First-principles data

We ran r²SCAN+D3(BJ) on Mo_{Al} in B3 aluminium phosphide (substitution level 1/27) (remark: doubtful) and found that its ΔE_sub is 3.04 eV.
When Ta_{Pu} in PuSrO₄ (space group R-3m, #166) (substitution level 1/4) is calculated with PBEsol (remark: doubtful), the density of states N(E) averaged over approximately E_F ± 0.4 eV is 0.344 states/eV per atom and the spin polarization P close to the Fermi level is 97.26 %.
We ran HSE06 on Sr3Mg2Al4 (space group C2/m) and found that its density of states N(E) averaged over approximately E_F ± 0.2 eV is 0.444 states/eV per atom.
We ran MACE-MPA-0 (machine-learned potential) on Ni₄Ru₃CoSi₄ (space group Pm, #6) and found that its VRH shear modulus G is 91.77 GPa, its Young's modulus (Voigt–Reuss–Hill average) is 241.5 GPa, its ω_max(Γ) of the simulation cell is 374.9 cm⁻¹, its formation energy referenced to the Pnma phases of CoNiSi and RuNiSi is 16.16 meV per atom, its Poisson's ratio ν_H in the Hill approximation is 0.316 and its polycrystalline P-wave velocity is 6.386 km/s.
We ran PBEsol on D019 Ir₃Mo (0001) (d_slab = 8.7 Å) and found that its surface energy per unit area is 2.92 J m-2.
We ran mBEEF on Si_{C}× in Cr₂Sc₂CSi₂ (space group C2/m, #12) (supercell size: 28 atoms, reference: pure elements) (remark: doubtful: it includes the strain energy of another functional's geometry) and found that its ΔE_f is 2.39 eV.
When Cu₁₀Pt₂PdCo (space group Pm, #6) is calculated with LDA, the density of states N(E) averaged over approximately E_F ± 0.4 eV is 0.492 states/eV per atom, the spin polarization P close to the Fermi level is -30.01 % and the maximum local spin moment is 1.476 μ_B.
When Sb_{P} (site 6 of 6) in AlGa₂InP₄ (space group Amm2, #38) (substitution level 1/16) is calculated with LDA, the theoretical maximum gap around the Fermi energy is 1.029 eV and the theoretical E_LUMO − E_HOMO is 1.029 eV.
We ran r2SCAN on a neutral S vacancy in PbCd2STe2 (space group P3m1) (24-atom cell, from the pure elements) and found that its ΔE_f is 2.00 eV.
We ran optPBE-vdW on Ca substituting for In in Ti2InN (space group P63/mmc) (1 in 8) and found that its density of states N(E) averaged over approximately E_F ± 0.4 eV is 0.607 states/eV per atom.
We ran HSE06 on a (1 0 0) slab of cesium lead tribromide (CsPbBr₃) (space group Cmcm, #63) (d_slab = 4.5 Å) and found that its valence band maximum below the vacuum level is 6.37 eV. Experiment gives CsPbBr3 (Pnma) an ionisation energy of 5.8 eV (film).
We ran r2SCAN on the (001) surface of ZnSe (space group P42/mnm) (12.0 Å film) and found that its mean distance to the closest neighbouring atom is 2.391 Å, its slab thickness between the outermost nuclei is 10.38 Å and its smallest interatomic separation is 2.357 Å.
We ran WC on Al₂La₃Mg (space group P4/mmm, #123) and found that its density of states N(E) averaged over approximately E_F ± 0.2 eV is 0.846 states/eV per atom.
When AlInCr₄C₂ (11-20) (space group P-6m2, #187) (d_slab = 4.3 Å) is calculated with r2SCAN (remark: doubtful: it includes the strain energy of another functional's geometry), the surface energy per unit area is 2.11 J m-2.
We ran r2SCAN on W_{Ni} (site 1 of 2) in Ni₄BaO₈ (space group R-3m, #166) (25% W-doped) and found that its lattice parameter a is 5.857 Å, its lattice parameter c is 18.75 Å, its average distance from the dopant site to its 6 nearest neighbors is 1.929 Å and its relative change in mean atomic volume is 5.164 %.
When V_{Ni}× (next to 12 Ni) in nickel monoaluminide (NiAl) (space group P-3m1, #164) (54-atom simulation cell) is calculated with TASK, the density of states N(E) averaged over approximately E_F ± 0.4 eV is 0.776 states/eV per atom, the spin polarization P close to the Fermi level is -49.26 %, the M_tot per cell is 11.5 μ_B and the maximum local spin moment is 0.819 μ_B.
When v_{N}× (site 4 of 4) in VZr₄CN₄ (space group P1, #1) (supercell size: 30 atoms, reference: pure elements) is calculated with HSE06 (remark: doubtful: it includes the strain energy of another functional's geometry), the ΔE_f is 3.25 eV.
We ran PBEsol on a neutral Zr vacancy (14-fold site) in Zr6RhAs2 (space group P31m) (27-atom cell, from the pure elements) and found that its ΔE_f is 2.47 eV.
We ran mTASK on BiKTe₂ (10-10) (space group R-3m, #166) (d_slab = 7.8 Å) and found that its conduction band minimum below the vacuum level is 3.78 eV.
When Br_{S} in Y₄SeS₂ (space group R-3m, #166) (substitution level 1/8) is calculated with r2SCAN, the ΔE_sub is 2.41 eV.
When WPt5 (space group Cmmm) is calculated with PBEsol, the θ_D from elastic constants is 296.1 K.
When the (100) surface of LaFeSi2 (space group Cmcm) (8.2 Å film) is calculated with r2SCAN, the electron work function is 3.55 eV.
When Cu₅YLa₄ (1 1 0) (space group P4/mmm, #123) (d_slab = 7.5 Å) is calculated with HSEsol, the theoretical VBM–CBM gap is 0.00 eV.
When GaZnFe₄ (1 0 0) (space group C2/m, #12) (d_slab = 7.0 Å) is calculated with PBEsol (remark: doubtful: the cells may differ in a second way, such as a distortion that only some of them made, so their differences needn't come from the stated change), the surface energy per unit area is 1.74 J m-2.
We ran PBEsol+D3(BJ) on a neutral As vacancy (site 2 of 2) in Al3PAsSb (space group P3m1) (48-atom cell) and found that its theoretical E_LUMO − E_HOMO is 0.000 eV.
When Cu₂NiMn (space group I-4m2, #119) is calculated with PET-OMat-S (machine-learned potential), the wavenumber of the lowest-lying optical phonon at the Brillouin zone centre (negative if imaginary) is 175.8 cm⁻¹.
When CsKLiSb (space group P21/m) is calculated with PBEsol, the conduction-band effective mass is 0.18 m_0.
We ran PET-OMat-S (machine-learned potential) on Ge_{C} in Zr₈C₃N₄O (space group R-3m, #166) (substitution level 1/6) and found that its ΔE_sub is 3.58 eV.
We ran optB86b-vdW on Pt_{Al}× (next to 6 Al and 8 Ni) in Al₆Ni₅Pt (space group Pmmm, #47) (supercell size: 24 atoms, reference: pure elements) (remark: doubtful: it includes the strain energy of another functional's geometry) and found that its ΔE_f is 0.51 eV.
We ran HISS on a (110) thin film of GaCuLaCa (roughly 10 angstroms thick) and found that its theoretical VBM–CBM gap is 0.00 eV.
We ran HSE06 on NiPt₅Ge₄ (0 1 0) (space group Amm2, #38) (d_slab = 5.2 Å) (remark: doubtful: it includes the strain energy of another functional's geometry) and found that its surface energy per unit area is 1.30 J m-2.
When Ca₂PoTe (space group P4/mmm, #123) is calculated with GAM, the VRH shear modulus G is 19.05 GPa, the Young's modulus (Voigt–Reuss–Hill average) is 47.18 GPa, the formation energy referenced to the Fm-3m phases of CaPo and CaTe is 8.396 meV per atom, the Poisson's ratio ν_H in the Hill approximation is 0.238, the polycrystalline P-wave velocity is 3.396 km/s and the polycrystalline shear wave velocity is 1.991 km/s.